Computed values

## Cs2AgInCl6 double perovskite (space group Fm-3m), at 1 GPa
DFT-PBE results
volume: 29.2 Å³/atom
experiment: Cs2AgInCl6 (Fm-3m) at ambient pressure: volume = 28.68 Å³/atom (213 K, diffraction)

## K₂NaBiF₆ (space group No. 123), under 1.5 GPa
PET-OMAD-S (machine-learned potential) results
volume: 17.9 Å³/atom

## Ag₅PS₄Cl₂ (space group No. 38)
DFT-r2SCAN results
volume: 21.5 Å³/atom
experiment: volume = 21.53 Å³/atom (diffraction)

## AlS (space group No. 140), under 2 GPa
DFT-PBEsol results
volume: 18.6 Å³/atom